PET-MAD-S 1.6 (machine-learned potential) predicts that niobium(V) oxide (Pmm2, no. 25) ((001) in-plane biaxial strain of +4.5%) has a cell volume per atom of 13.2 Å3/atom. In the lab, unstrained Nb2O5 (C2/c) shows a volume of 11.91 Å³/atom (diffraction).
r2SCANh+SOC gives AlInN2 (P3m1, no. 156) a calculated minimum direct band gap of 1.892 eV. Measurements on Al0.5In0.5N (alloy, wurtzite, P63mc) find an optical gap of 2.56 eV (film, sputtered on sapphire, degenerate n-type 10^20-10^21 cm-3, Burstein-Moss shifted).
GGA-PBEsol predicts that matlockite (PbFCl) (P4/nmm, no. 129) (at p = 2 GPa) has an effective mass of electrons of 0.40 m_0.
r2SCAN meta-GGA predicts that Rb5Co2FeO6 (I-42d) has a maximum site-projected spin moment of 3.820 Bohr magnetons.
GGA-PBEsol gives lithium niobate-type FeTiO3 (remark: not the ground state) a maximum site-projected spin moment of 3.820 Bohr magnetons. When FeTiO3 (ilmenite, R-3) is measured, the ordered moment is 4 μB (for Fe).
GGA-PBEsol predicts that Sn6Re6Lu (P6/mmm, no. 191) ((0001) in-plane biaxial strain of +2.4%) has a DOS within ~0.4 eV of E_F of 0.932 states/eV per atom and an average in-plane stress (tensile positive) of 7.397 GPa.
GGA-PBE gives Ag2CuSb (Pmm2) a cell volume per atom of 18.5 Å3/atom.
GGA-PBEsol predicts that WGeSi (I4mm, no. 107) ((001) in-plane biaxial strain of +3%) has a cell volume per atom of 14.9 Å3/atom.